First-principles data

| crystal | symmetry | system | observed | method | remark | calculated bandgap [eV] |
|---|---|---|---|---|---|---|
| Ba2SnBiO6 | #225 | - | - | TPSS | - | 0.00 |
| La2SnO | - | (001) film, about 9 Å thick (on the ordered crystal's own axes), with Y for the outermost La | - | HSE06 | - | 0.00 |
| Ni2CuAl3 (110) | #123 | 6.1 Å film | - | HSE03 | - | 0.00 |
| Y2Ir3Ga (10-10) | #194 | 4.7 Å film | - | HSE06 | - | 0.00 |
| PtCu3 | I4/mmm | (100) surface, 7.4 Å film | bulk PtCu3 (disordered fcc (A1), Fm-3m): band gap 0 eV (metallic, no gap) | WC | - | 0.00 |
| LiCrGe2O6 | C2/c | (001) surface, 10.2 Å film | - | HSE06 | - | 2.83 |
| SrScPt2Zn (100) | #119 | 10.4 Å film | - | HSE06 | - | 0.00 |
| Cd2Hg2ZnSe5 (100) | #119 | 6.4 Å film | - | HSE06 | - | 1.60 |
| Be3ZnO4 (100) | #121 | 8.0 Å film | - | HISS | - | 2.60 |
| Sc3PdO (100) | #140 | 12.1 Å film | - | HSE06 | - | 0.00 |
| Sr3As2 | Immm | (100) surface, 6.8 Å film | - | HSE06 | - | 0.00 |
| La2ZnGa2 | #12 | - | - | PBEsol | - | 0.00 |
| PtS2 (001) | #227 | 7.5 Å film | bulk PtS2 (P-3m1): band gap 0.95 eV | HLE17 | doubtful: so small a gap may close between the k-points | 0.08 |
| 1T-NbS2 | P-3m1 | - | NbS2 (2H, P63/mmc): band gap 0 eV (a metal, no gap) | LDA | - | 0.00 |
| MgBe2Zn2S5 (11-20) | #160 | 5.5 Å film | - | HSE06 | - | 3.63 |
| Ba2Ag2SeTeF2 | #99 | - | - | optB88-vdW | - | 1.34 |
| YScAuAg | - | (110) slab, about 10 Å thick | - | HSE06 | - | 0.00 |
| CdSiAsP | #24 | - | - | GW (G0W0 from r2SCAN) | - | 1.80 |
| LaCu2Au | #63 | - | - | LDA | - | 0.00 |
| Y6Al2C (111) | #225 | 16.6 Å film | - | HSE06 | - | 0.00 |
| Ca4AlGa3As4O4 | #8 | - | - | r2SCAN+D3(BJ) | - | 2.01 |
| Sr2Ta2O7 | #12 | - | Sr2Ta2O7 (Cmcm): band gap 4.6 eV | PBEsol | - | 4.42 |
| Ca2AlGeAs | P21/m | - | - | PBEsol | - | 0.00 |
| HfTaC2 (110) | #129 | 11.3 Å film | - | HSE06 | - | 0.00 |